1. FrLi3S2 in P-3m1: rSCAN median energy of the optical transitions 6.594 eV
2. ordered Si0.5Ge0.25Sn0.25 in No. 10, Al_Si (next to 1 Ge and 3 Si), 1/16 substitution: WC (remark: doubtful: it includes the strain energy of another functional's geometry) substitution energy -0.3 eV
3. CdPd3O4 in No. 223, neutral V_Pd, 32-atom simulation cell, with respect to the elemental phases: PET-OMat-S (machine-learned potential) formation energy 0.9 eV
4. LaAuO3 in No. 11: BEEF-vdW hole mass (harmonic mean over directions) 1.943 m_e
5. IrAl3 in P63/mmc, Sn substituting for Ir, 25% Sn: DFT (PBEsol) lattice constant a 4.254 Å, lattice constant c 8.603 Å, mean distance from the doped site to its 11 nearest neighbours 3.202 Å, change in volume per atom 10.49 %
6. VNi8 in I4/mmm, (100) surface, 11.1 Å film: DFT (r2SCAN) (remark: doubtful) surface energy 2.6 J/m2
7. BaOsO3 in Pm-3m, neutral Os vacancy, 35-atom cell: DFT (r2SCAN) density of states within about 0.4 eV of the Fermi level 0.311 states/eV per atom, spin polarisation near the Fermi level 21.85 %, net spin moment of the cell 13.96 μB, largest spin moment on one atom 1.117 μB
8. Ta2W2S3Se5 in No. 6, neutral V_W (next to 1 S and 5 Se), supercell size: 24 atoms: r2SCAN+D3(BJ) density of states within about 0.4 eV of the Fermi level 0.453 states/eV per atom
9. HfPt8 in No. 139, neutral O_i, supercell size: 27 atoms: DFT (r2SCAN) density of states within about 0.4 eV of the Fermi level 0.846 states/eV per atom
10. In3GaSeS3 in No. 6, Sn_In (next to 1 In and 3 S), 1/12 substitution: hybrid DFT (HSE06) (remark: doubtful: the cells may be in different spin or electronic states, so their differences needn't come from the stated change) theoretical widest gap near the Fermi level 1.558 eV, theoretical gap between filled and empty levels 0.000 eV
11. Mg4Te3SO16 in No. 215: SCAN0 theoretical band gap 6.0 eV
12. AuZn4Ga in P4/mmm, (110) surface, 9.7 Å film: r2SCAN+SOC theoretical band gap 0.0 eV
13. Mg2Pd2In3 in No. 12, (100) surface, thickness t = 4.6 Å: hybrid DFT (HSE06) work function 3.8 eV
14. cubic antiperovskite Ca3GeO, S_O, 1/8 substitution: M06-2X theoretical widest gap near the Fermi level 2.487 eV, theoretical gap between filled and empty levels 2.487 eV; vs lab value: undoped Ca3GeO (Imma): band gap 0.8 eV (powder, diffuse reflectance)
15. Ca2CdO3 in No. 71, (001) surface, thickness t = 20.0 Å: hybrid DFT (HSE06) theoretical smallest direct gap 2.622 eV
16. Mg3Y3IrZn2 in P31m, neutral C interstitial, 27-atom cell, from the pure elements: r2SCAN-L (remark: doubtful: it includes the strain energy of another functional's geometry) formation energy 0.1 eV